{"formula": "Ag2ZrF6", "sg": "P-31m, no. 162", "xc": "HSE06", "calculated smallest direct gap [eV]": 4.589}
{"formula": "InAl2P2Sb", "sg": "Imm2, no. 44", "xc": "r2SCAN", "calculated smallest direct gap [eV]": 0.556}
{"formula": "digallium pentatelluride (Ga2Te5)", "sg": "I4/m, no. 87", "case": "biaxially strained by +2.4% in the (001) plane, cell otherwise fixed", "observed": "Ga2Te5 (I4/m): smallest direct gap 1.36 eV (film, optical absorption corrected for scattering)", "xc": "WC", "calculated smallest direct gap [eV]": 0.887}
{"formula": "TiTeSe2S2", "sg": "P-1, no. 2", "xc": "HSE06+D3(BJ)", "calculated smallest direct gap [eV]": 0.246}
{"formula": "hafnon (hafnium(IV) silicate)", "case": "under 15 GPa pressure", "xc": "WC", "calculated smallest direct gap [eV]": 5.997}
{"formula": "β-SrGeP2O8", "case": "under uniaxial strain of -0.5% in the [010] direction", "xc": "RS-DDH", "calculated smallest direct gap [eV]": 8.464}
{"formula": "MgHg2BeTe4", "sg": "P-4m2", "xc": "HISS", "calculated smallest direct gap [eV]": 1.770, "hole mass (harmonic mean over directions) [m_e]": 0.239}
{"formula": "2H-WSe2", "sg": "P63/mmc", "observed": "smallest direct gap 1.78 eV (2H, single crystal, 117 K, A exciton series limit, n = 2 to 5, thickness above 200 nm, exciton absorption series)", "xc": "HSE12", "calculated smallest direct gap [eV]": 2.088}
{"formula": "ordered Mg0.8Zn0.2S", "sg": "R3m, no. 160", "xc": "HSE06", "calculated smallest direct gap [eV]": 3.876}
{"formula": "Rb2AuCuSe2", "sg": "C2/m, no. 12", "case": "lattice parameters set to Cs2AuCuSe2 values", "xc": "DD-r2SCANH", "calculated smallest direct gap [eV]": 3.208}
{"formula": "CaBiS2Br", "sg": "C2/m, no. 12", "case": "biaxially strained by +3% in the (010) plane", "xc": "HSE06", "calculated smallest direct gap [eV]": 2.959}
{"formula": "AuGaSSe", "sg": "I212121", "case": "on the lattice of AgGaSSe", "xc": "HISS", "calculated smallest direct gap [eV]": 1.167}
{"formula": "TaSbO5", "sg": "P4/n, no. 85", "xc": "HSE06", "calculated smallest direct gap [eV]": 4.384}
{"formula": "SnSSe", "sg": "I212121, no. 24", "xc": "PBEsol", "calculated smallest direct gap [eV]": 1.351}
{"formula": "Rb2ZnGeSe4", "sg": "I-42m", "xc": "LDA", "calculated smallest direct gap [eV]": 1.892}
{"formula": "Cu2ZnI4", "sg": "I-42m, no. 121", "case": "under uniaxial strain of -1% in the [100] direction", "observed": "Cu2ZnI4 (I-42m): band gap 3.1 eV (film, optical absorption)", "xc": "HSE06", "calculated smallest direct gap [eV]": 3.069}
{"formula": "BaZnBO3F", "sg": "P-6, no. 174", "case": "biaxially strained by +2% in the (11-20) plane", "xc": "HSE06", "calculated smallest direct gap [eV]": 5.897}
{"formula": "CdInSbSe", "sg": "R3m, no. 160", "case": "lattice parameters set to CdInAsSe values", "xc": "TASK", "calculated smallest direct gap [eV]": 0.854}
{"formula": "Hf2GeN4", "sg": "I-42d, no. 122", "case": "+2.4% strain along [001], no Poisson relaxation", "xc": "HSE06", "calculated smallest direct gap [eV]": 2.836, "energy relative to the unstrained cell [meV/atom]": 6.576, "uniaxial stress, positive in tension [GPa]": 6.602}
{"formula": "B2PAs", "sg": "P-4m2, no. 115", "case": "under uniaxial strain of -3.6% in the [100] direction", "xc": "DSH", "calculated smallest direct gap [eV]": 1.597}
{"formula": "ordered Sr2PCl0.5Br0.5", "sg": "P2/m, no. 10", "xc": "HSE06", "calculated smallest direct gap [eV]": 2.238}
{"formula": "strontium acetylide (SrC2)", "sg": "P42/mnm, no. 136", "xc": "r2SCAN+rVV10", "calculated smallest direct gap [eV]": 2.853}
{"formula": "AlSb", "sg": "F-43m", "case": "+0.8% biaxial strain in the (110) plane", "observed": "unstrained AlSb (F-43m): smallest direct gap 2.22 eV (300 K)", "xc": "rSCAN", "calculated smallest direct gap [eV]": 1.801}
{"formula": "Sn3Se4", "sg": "Pbam", "case": "on the lattice of Pb3Se4", "xc": "HISS", "remark": "doubtful: it relaxed to a cell whose proportions differ from the given one's by over 8%", "calculated smallest direct gap [eV]": 0.549}